Calculated properties

formula & symmetry & case & method & remark & result & experiment \\
\hline
SiCO4 & - & thin (010)-oriented layer, slab thickness of about 8 Å, indexed in the ordered cell, O atoms nearest the surface replaced with Se & HSE06 hybrid DFT & - & theoretical lowest direct band-gap energy E_dir 3.689 eV & - \\
SnNiCuAg & F-43m, cubic & (110) face, 4.4 Å thick & DFT-LDA & - & DOS near EF (about ±0.2 eV) 0.632 states/eV per atom & - \\
NbTiO4 & F222, orthorhombic & - & DFT (PBEsol) & - & magnetization M 0.09 μB/atom & - \\
PdTeSe & P213, cubic & - & DFT (PBE) & doubtful: it includes the strain energy of another functional's geometry & excess enthalpy over a mechanical mixture of Pa-3 PdTe2 and Pa-3 PdSe2 6.903 meV atom⁻¹ & - \\
HgZn2Te3 & P3m1 & - & DFT (PBEsol) & - & theoretical electronic band gap 0.23 eV & - \\
WZr3S2Se6 & P3m1 & - & rVV10 & - & a-axis length 3.597 Å; unit cell dimension c 25.71 Å & - \\
Ni2Co3Gd & Cmmm, orthorhombic & - & PBEsol+U & not the ground state; doubtful: it includes the strain energy of another functional's geometry & excess enthalpy over a mechanical mixture of P6/mmm GdNi5 and P6/mmm GdCo5 31.60 meV atom⁻¹ & - \\
Hf3ZrS4Se4 & Pm & sheet, 1 layer & DFT-LDA & - & EA 5.44 eV & - \\
C54 TiSi2 & Fddd, orthorhombic & - & DFT-LDA & - & average volume per atom 13.5 Å³/atom & volume 14.14 Å³/atom (diffraction) \\
AlTi2N MAX phase & - & neutral interstitial C atom (C(i)), relative to the pure elements, supercell of 32 atoms & MACE-MPA-0 (machine-learned potential) & - & formation enthalpy 0.82 eV & - \\
TiHfN2Cl2 & P21/m, monoclinic & - & PBE+D3(BJ) & - & mean layer spacing 7.910 Å & - \\
monoclinic AlGaO3 & - & (001) face, 22.4 Å thick & DFT (PBEsol) & - & E_vac − E_VBM 7.06 eV & - \\
CaH2 & Fm-3m, cubic & (110) face, 5.7 Å thick & WC & doubtful: it includes the strain energy of another functional's geometry & γ_surf 0.65 J/m2 & - \\
ZrHf3S5Se3 & Pm, monoclinic & two-dimensional crystal, 1 monolayer & rev-vdW-DF2 & - & hole effective mass mh* harmonically averaged over directions 0.202 m₀ & - \\
Cd2PI & P3m1 & - & PBE0@PBE & - & theoretical electronic band gap 1.52 eV & - \\
CaBi2 & Cmcm & (001) surface, 6.8 Å film & AM05 & doubtful & DOS near EF (about ±0.2 eV) 0.962 states/eV per atom & - \\
ordered NiGe0.5Si0.5 & Pmc21, orthorhombic & - & DFT (PBE) & - & a-axis length 3.451 Å; cell parameter along the b axis 5.730 Å; unit cell dimension c 5.251 Å; density 6.976 g/cm³; mean nearest-neighbour distance 2.317 Å; closest atom–atom distance 2.291 Å & - \\
TiHf2N3 & P-3m1, trigonal & (10-10) face, 10.9 Å thick & DFT (PBE) & - & DOS near EF (about ±0.2 eV) 0.380 states/eV per atom & - \\
Al6PAs4Sb & P3m1 & S substituting for As (site 3 of 4), 1 in 16 & PET-MAD-S 1.6 (machine-learned potential) & - & energy of substitution -0.51 eV & - \\
NbO & Pm-3m, cubic & - & r2SCAN meta-GGA & - & DOS near EF (about ±0.2 eV) 0.333 states/eV per atom & - \\
AlGaIn2SbAs3 & Cm, monoclinic & - & DFT (PBE) & - & density 4.964 g/cm³; mean nearest-neighbour distance 2.555 Å; a-axis length 28.17 Å; cell parameter along the b axis 4.304 Å; unit cell dimension c 7.454 Å; conventional-cell β 95.05 deg & - \\
BeZn2S2Se & Imm2 & (010) surface, 11.1 Å film & r2SCAN meta-GGA & - & mean nearest-neighbour distance 2.189 Å; distance between the top and bottom atomic planes of the slab 9.346 Å; closest atom–atom distance 2.078 Å & - \\
B1 CaS & - & (110) face, 10.0 Å thick & DFT (PBE) & - & theoretical lowest direct band-gap energy E_dir 1.942 eV & bulk CaS (Fm-3m): smallest direct gap 5.3 eV \\
ordered Si1.5Ge1.5N4 & C2, monoclinic & - & DFT (PBE) & doubtful & hole effective mass mh* harmonically averaged over directions 1.388 m₀ & - \\